DFT results

Compound & Space group & System & Theory & Remark & Result & lab value \\
\hline
Ag₂In₃ & C2/m & external pressure of 0.5 GPa & optB86b-vdW & - & calculated energy gap 0.0 eV & - \\
Na2SiO3 & Cmc21 & -1% biaxial strain in the (010) plane & WC & - & calculated energy gap 4.0 eV & - \\
Cs2LiInI6 & P4/mmm & - & MACE-MPA-0 (machine-learned potential) & doubtful: it relaxed to a cell whose proportions differ from the given one's by over 8%; without LO-TO splitting & maximum zone-center phonon frequency (no LO-TO splitting) 166 cm-1 & - \\
Ba2CoWO6 & Fm-3m & - & MACE-MPA-0 (machine-learned potential) & - & mean atomic volume 14 Å3/atom & volume = 13.33 Å³/atom (diffraction) \\
Cs₂CuBiF₆ & Fm3̄m & - & DFT (PBEsol) & without LO-TO splitting & maximum zone-center phonon frequency (no LO-TO splitting) 377 cm-1 & - \\
In6N5As & Cm & - & PET-MAD-S 1.6 (machine-learned potential) & - & G_Hill 43.92 GPa; aggregate Young's modulus Y (VRH) 116.8 GPa; νH 0.330; Vickers hardness (empirical model) 6.632 GPa; polycrystalline P-wave velocity 5.096 km/s; aggregate shear-wave velocity VS 2.566 km/s & - \\
Ti₂WMoAl₁₂ & I4/mmm & - & EAM (force field) & doubtful: it relaxed to a cell whose proportions differ from the given one's by over 8% & wavenumber of the lowest-lying optical phonon at the Brillouin zone centre (negative if imaginary) 55.84 cm-1 & - \\
gallium monotelluride & - & two-dimensional crystal & HSE06@PBE & - & EA 3.6 eV & - \\